DFT results

With MS2, we obtain for MgCd5S3Te3 in P3m1 a volume of 29.6 Å³/atom.
Calculations on CrMn2Ir in Fm-3m with PET-OMat-S (machine-learned potential) yield a volume of 13.4 Å³/atom.
Calculations on CrPt4 in P-1 ((100) in-plane biaxial strain of -1.2%) with MACE-MPA-0 (machine-learned potential) yield a volume of 15.0 Å³/atom.
Calculations on Cd3ZnS3Te in P3m1 (under 4 GPa) with MS2 yield a volume of 24.2 Å³/atom.
Calculations on FeRh2In in P4/mmm (67% unlike-species pairs, P4/mmm ordering) with PBEsol yield a volume of 14.7 Å³/atom.
Calculations on Na2IrF6 in P-31m (at 15 GPa) with SevenNet-0 (machine-learned potential) (remark: doubtful: it relaxed to a cell whose proportions differ from the given one's by over 8%) yield a volume of 11.1 Å³/atom.
Calculations on CdHg4S2Se3 in Imm2 with r2SCAN yield a volume of 28.1 Å³/atom.
Calculations on PbZrSe3 in Pm-3m with LDA yield a volume of 26.9 Å³/atom.
Calculations on Sc2OsPd in P4/mmm with HSE06 yield a volume of 17.1 Å³/atom.
With TM, we obtain for Ga6In2N in Fm-3m a volume of 18.3 Å³/atom.
In experiments on VAu2 (Cmcm), the volume is 15.93 Å³/atom (diffraction). With MACE-MPA-0 (machine-learned potential), we obtain for VAu2 in Cmcm (remark: doubtful) a volume of 16.7 Å³/atom.
Calculations on Hf2S3 in C2/m with PBEsol (remark: doubtful: two programs disagree under PBEsol) yield a volume of 19.0 Å³/atom.